Computed values

GW (G0W0 from PBE) gives zinc-blende BP in F-43m (-1.5% uniaxial strain along [110], other dimensions held) a theoretical electronic band gap of 1.76 eV. In experiments on unstrained BP (zincblende, F-43m), the band gap is 2.1 eV (300 K).
PBEsol+D3(BJ) predicts that Be₂C (beryllium carbide) in Fm-3m, cubic (-0.8% uniaxial strain along [111]) has a theoretical electronic band gap of 2.15 eV.
PBEsol gives ordered Ga₀.₅Al₀.₅N in R-3m, rhombohedral (+2% biaxial strain in the (11-20) plane, other dimensions held) a theoretical electronic band gap of 1.84 eV.
WC predicts that wurtzite ZnS in P63mc has a theoretical electronic band gap of 2.47 eV. Measurements on it find a band gap of 3.91 eV (2H, 2 K, gap at Gamma).
r2SCAN gives hcp Os (+2.25% shear strain between [0001] and [1-100]) a theoretical electronic band gap of 0.00 eV. Experimentally, unstrained Os (P63/mmc) has a band gap of 0 eV (a metal, no gap).
PBEsol predicts that NaZnSb in P4/nmm (+1% biaxial strain in the (001) plane) has a theoretical electronic band gap of 0.00 eV.
TASK predicts that KZnSb (potassium zinc antimonide) in P-6m2, hexagonal (+4.5% biaxial strain in the (0001) plane) has a theoretical electronic band gap of 0.89 eV.
PBEsol predicts that NaCl-type CaTe (at 6 GPa) has a theoretical electronic band gap of 0.98 eV. As measured, CaTe (Fm-3m) at ambient pressure has an optical gap of 4.1 eV.
LDA gives rock-salt ScAs in Fm-3m, cubic a theoretical electronic band gap of 0.00 eV. As measured, it has a band gap of 0 eV (metallic, no gap).
GW (G0W0 from PBE) predicts that α-MgH₂ has a theoretical electronic band gap of 5.61 eV.
PBE gives ScYGaN₃ (scandium yttrium gallium nitride) in P3m1, trigonal (on the lattice of ScInGaN3) a theoretical electronic band gap of 0.79 eV.
HSE06@PBE predicts that CaCN₂ in R-3m, rhombohedral (+4.5% uniaxial strain along [0001]) has a theoretical electronic band gap of 4.92 eV.
PBE predicts that In₂AlAs₃ (indium aluminum arsenide) in I-4m2, tetragonal has a theoretical electronic band gap of 0.33 eV.
PBE predicts that HT-LiCoO₂ (-1.5% biaxial strain in the (0001) plane) has a theoretical electronic band gap of 1.18 eV.
r2SCAN predicts that SrAl₄ intermetallic in I4/mmm, tetragonal (on the lattice of SrGa4) has a theoretical electronic band gap of 0.00 eV.
vdW-DF-cx gives KLiTe (potassium lithium telluride) in P4/nmm, tetragonal (+1% uniaxial strain along [001]) a theoretical electronic band gap of 2.53 eV.
HSE06@PBE predicts that Li₂CN₂ in I4/mmm, tetragonal (+5.4% shear strain between [100] and [001]) has a theoretical electronic band gap of 4.87 eV.
LDA predicts that Ag2InGa in P4/mmm (on the lattice of Ag2InSn) has a theoretical electronic band gap of 0.00 eV.
RPBE gives zinc-blende InP a theoretical electronic band gap of 0.78 eV. When it is measured, the band gap is 1.29 eV (zinc-blende).
GW (G0W0 from PBE) predicts that half-Heusler ScNiBi in F-43m, cubic has a theoretical electronic band gap of 0.59 eV.
HSE06 predicts that zinc-blende AlP (-4.5% biaxial strain in the (001) plane) has a theoretical electronic band gap of 1.88 eV. In the lab, unstrained AlP (F-43m) shows a band gap of 2.5 eV (300 K).
PBE predicts that hexagonal ReB₂ in P6₃/mmc, hexagonal has a theoretical electronic band gap of 0.00 eV.
LDA gives CaZn2Sb2 in P-3m1 (-1% biaxial strain in the (0001) plane) a theoretical electronic band gap of 0.00 eV. Measurements on unstrained CaZn2Sb2 (P-3m1) find a band gap of 0.26 eV (polycrystal, thermal gap from the Seebeck maximum).
LAK predicts that Ca₂PdO₃ (calcium palladium oxide) in Immm, orthorhombic has a theoretical electronic band gap of 0.64 eV.
GW (G0W0 from PBE) gives NaCl-type KH a theoretical electronic band gap of 6.09 eV.
PBEsol gives TaTiSi in P3m1 a theoretical electronic band gap of 0.00 eV.
HSE06 predicts that ordered Sc₀.₅Al₀.₅N in P3m1, trigonal has a theoretical electronic band gap of 4.57 eV.
r2SCAN+rVV10 gives ZrGeC₂ in P3m1, trigonal (on the lattice of ZrSiC2) a theoretical electronic band gap of 1.44 eV.
HSE06@PBE predicts that AlBN₂ in Cm, monoclinic (+1% biaxial strain in the (001) plane, other dimensions held) has a theoretical electronic band gap of 4.23 eV.
WC gives RuMo intermetallic in P-3m1, trigonal (on the lattice of RuIr) a theoretical electronic band gap of 0.00 eV. Experiment gives unstrained Mo0.5Ru0.5 (alloy) a band gap of 0 eV (a metal, no gap).
HSE06@PBE predicts that rock-salt CaS in Fm-3m, cubic has a theoretical electronic band gap of 3.50 eV. In the lab, it shows a band gap of 4.4 eV.
LDA (VWN) gives rhombohedral Sb in R-3m a theoretical electronic band gap of 0.00 eV. As measured, Sb (amorphous) has a band gap of 0.1 eV.